Calculated properties

## BeCuSn2As4 (I-42m)
DFT-PBEsol results
bulk modulus B: 68 GPa

## trigonal Cd7ZnS8 (P3m1)
DFT-r2SCAN results
theoretical VBM–CBM gap: 1.7 eV

## cubic TaNbMoPd (F-43m)
MACE-MPA-0 (machine-learned potential) results
remark: without LO-TO splitting
highest optical phonon frequency at Γ: 181 1/cm

## cubic ZnIr2Ga (Fm-3m)
DFT-r2SCAN results
atomic volume: 14 Å^3/atom

## TaNb5N6 (R32)
SevenNet-l3i5 (machine-learned potential) results
lowest Γ-point phonon frequency excluding acoustic modes (imaginary reported as negative): 152.4 1/cm

## monoclinic Sr3Ca5N4F4 (Cm)
DFT-HSE06 results
m_e*: 0.40 m_0

## Na2TiCrSe4 (P2/m)
DFT-PBEsol results
atomic volume: 21 Å^3/atom

## rhombohedral La2FeSn (R3m)
DFT-HSE06 results
remark: not the ground state; doubtful: it relaxed to a cell whose proportions differ from the given one's by over 8%
theoretical VBM–CBM gap: 0.0 eV

## orthorhombic Sc3Zr (Pmm2)
optB88-vdW results
enthalpy of formation: 0.0 eV atom⁻¹

## hexagonal zinc telluride (ZnTe) (P6422), uniaxial [1-100] strain of -2.4%, laterally clamped
DFT-PBEsol results
theoretical VBM–CBM gap: 0.7 eV
experiment: unstrained ZnTe (F-43m): band gap 2.26 eV (bulk)

## orthorhombic ScNi4Ga (Cmmm)
DFT (LDA) results
enthalpy of formation: -0.5 eV atom⁻¹

## hexagonal InSeF (P63mc)
DFT-r2SCAN results
remark: doubtful
static dielectric constant ε_0: 22

## orthorhombic TaPt2 (Cmcm)
DFT-HSE06 results
atomic volume: 16 Å^3/atom
experiment: volume 15.90 Å³/atom (diffraction)

## LiCu2Si (Fm-3m), at 5 GPa
DFT-r2SCAN results
electronic density of states near the Fermi level (within about 0.2 eV): 0.208 states/eV per atom
mean Fermi velocity ⟨v_F⟩: 11.20 10⁵ m/s

## cubic V6RhGa (Pm-3)
PET-OMat-S (machine-learned potential) results
bulk modulus B: 185 GPa

## orthorhombic Be4Te3Se (Amm2)
DFT-r2SCAN results
static dielectric constant ε_0: 8